Computed values

We ran PBE on ZrSbS₂ (Pmm2, #25) (remark: doubtful) and found that its cell parameter along the c axis is 7.929 angstrom and its mean distance between the antimony site and the 6 closest atoms is 3.247 angstrom.
We ran PBE on Ti₅SiN₈ (I4̄, #82) (uniaxial strain ∥ [100]: +1%) and found that its cell parameter along the c axis is 6.948 angstrom, its crystal density is 3.648 g/cm3, its distance from silicon to the closest atom in its first coordination shell is 1.776 angstrom, its distance from Si to its farthest first-shell neighbor is 1.778 angstrom and its average strain perpendicular to the loading direction is -0.468 %.
When FeBiSc₂O₆ (R3, #146) ((112̄0) biaxial strain, ε = +4.5%) is calculated with PBEsol, the cell parameter along the c axis is 14.86 angstrom, the crystal density is 5.904 g/cm3, the mean nearest-neighbor separation is 2.041 angstrom, the distance from bismuth to the closest atom in its first coordination shell is 2.323 angstrom, the distance from Bi to its farthest first-shell neighbor is 2.433 angstrom and the lattice strain perpendicular to the (112̄0) planes is -3.979 %.
We ran PBE on ordered Sn₀.₅Si₀.₅C (P4̄m2, #115) (uniaxial strain ∥ [100]: +0.8%) and found that its cell parameter along the c axis is 4.744 angstrom, its crystal density is 5.354 g/cm3, its mean nearest-neighbor separation is 1.999 angstrom, its distance from silicon to the closest atom in its first coordination shell is 1.943 angstrom, its distance from Si to its farthest first-shell neighbor is 1.951 angstrom and its average strain perpendicular to the loading direction is -0.150 %.
When Zn₄SSe₂Te (I4̄, #82) (uniaxial strain ∥ [100]: +2.25%) is calculated with PBE, the cell parameter along the c axis is 11.44 angstrom, the crystal density is 4.961 g/cm3, the mean nearest-neighbor separation is 2.454 angstrom, the distance from tellurium to the closest atom in its first coordination shell is 2.631 angstrom, the distance from Te to its farthest first-shell neighbor is 2.632 angstrom and the average strain perpendicular to the loading direction is -0.788 %.
We ran PBEsol on Ru₃LaSi₂ (P6/mmm, #191) ((0001) biaxial strain, ε = +4.5%) (remark: doubtful) and found that its cell parameter along the c axis is 3.319 angstrom, its mean nearest-neighbor separation is 2.528 angstrom, its distance from ruthenium to the closest atom in its first coordination shell is 2.370 angstrom, its distance from Ru to its farthest first-shell neighbor is 2.370 angstrom and its lattice strain perpendicular to the (0001) planes is -7.648 %. When unstrained Ru3LaSi2 (P6/mmm) is measured, a = 5.676, c = 3.558 Å (powder XRD at room temperature).
We ran r2SCAN+D3(BJ) on NbOCl₃ (P4̄2₁m, #113) (uniaxial strain ∥ [100]: +1.2%) and found that its cell parameter along the c axis is 3.879 angstrom, its crystal density is 3.105 g/cm3, its mean nearest-neighbor separation is 2.135 angstrom, its distance from niobium to the closest atom in its first coordination shell is 1.783 angstrom, its distance from Nb to its farthest first-shell neighbor is 1.783 angstrom and its average strain perpendicular to the loading direction is -0.299 %. In experiments on unstrained NbOCl3 (P-421m), a = 10.896, c = 3.948 Å (X-ray diffraction). In experiments on unstrained NbOCl3 (P42/mnm), the density is 3.05 g/cm³.
When TlPd₅As (P4/mmm, #123) (uniaxial strain ∥ [100]: +2%) is calculated with r²SCAN, the cell parameter along the c axis is 7.093 angstrom, the crystal density is 11.56 g/cm3, the mean nearest-neighbor separation is 2.604 angstrom, the distance from palladium to the closest atom in its first coordination shell is 2.482 angstrom, the distance from Pd to its farthest first-shell neighbor is 2.931 angstrom and the average strain perpendicular to the loading direction is -0.758 %. Experimentally, unstrained TlPd5As (P4/mmm) has a = 4.001, c = 7.043 Å (powder XRD).
We ran PBEsol on NiCoGeSi (Pm, #6) (uniaxial strain ∥ [001]: -1%) and found that its cell parameter along the c axis is 5.777 angstrom, its crystal density is 7.403 g/cm3, its mean nearest-neighbor separation is 2.280 angstrom, its distance from germanium to the closest atom in its first coordination shell is 2.284 angstrom, its distance from Ge to its farthest first-shell neighbor is 2.634 angstrom and its average strain perpendicular to the loading direction is 0.406 %.
When ordered Ge₀.₂Si₀.₈ (R3̄m, #166) ((0001) biaxial strain, ε = -0.5%) is calculated with PBE, the cell parameter along the c axis is 47.85 angstrom, the crystal density is 2.947 g/cm3, the mean nearest-neighbor separation is 2.371 angstrom, the distance from germanium to the closest atom in its first coordination shell is 2.393 angstrom and the distance from Ge to its farthest first-shell neighbor is 2.425 angstrom.
We ran PBEsol on Ni₃Pd₃FeMn (P4̄m2, #115) ((100) biaxial strain, ε = -0.8%) and found that its cell parameter along the c axis is 7.345 angstrom, its crystal density is 10.11 g/cm3, its mean nearest-neighbor separation is 2.532 angstrom, its distance from manganese to the closest atom in its first coordination shell is 2.604 angstrom, its distance from Mn to its farthest first-shell neighbor is 2.706 angstrom and its lattice strain perpendicular to the (100) planes is 0.967 %.
When ReWSe₄ (P6̄m2, #187) is calculated with PBE+D3(BJ) (remark: doubtful), the cell parameter along the c axis is 12.67 angstrom.
We ran LDA on TaAlCa₂O₆ (I4/m, #87) (uniaxial strain ∥ [100]: -2%) and found that its cell parameter along the c axis is 7.707 angstrom, its crystal density is 5.979 g/cm3, its mean nearest-neighbor separation is 1.983 angstrom, its distance from aluminum to the closest atom in its first coordination shell is 1.862 angstrom, its distance from Al to its farthest first-shell neighbor is 1.886 angstrom and its average strain perpendicular to the loading direction is 0.506 %.
We ran r2SCAN+D3(BJ) on β-MgCl₂ (P3̄m1, #164) ((0001) biaxial strain, ε = +1.5%) (remark: doubtful) and found that its cell parameter along the c axis is 5.776 angstrom. When unstrained MgCl2 (P-3m1) is measured, a = 3.641, c = 5.927 Å (diffraction).
We ran PBE on ordered Si₀.₅Ge₀.₅ (R3̄m, #166) (uniaxial strain ∥ [112̄0]: -1%) and found that its cell parameter along the c axis is 19.44 angstrom, its crystal density is 3.807 g/cm3, its mean nearest-neighbor separation is 2.392 angstrom, its distance from germanium to the closest atom in its first coordination shell is 2.422 angstrom, its distance from Ge to its farthest first-shell neighbor is 2.493 angstrom and its average strain perpendicular to the loading direction is 0.191 %.
We ran PBE on AlGa₅InSb₇ (R3m, #160) ((101̄0) biaxial strain, ε = +1.6%) and found that its cell parameter along the c axis is 77.37 angstrom, its crystal density is 5.034 g/cm3, its mean nearest-neighbor separation is 2.720 angstrom, its distance from indium to the closest atom in its first coordination shell is 2.808 angstrom, its distance from In to its farthest first-shell neighbor is 2.890 angstrom and its lattice strain perpendicular to the (101̄0) planes is -0.936 %.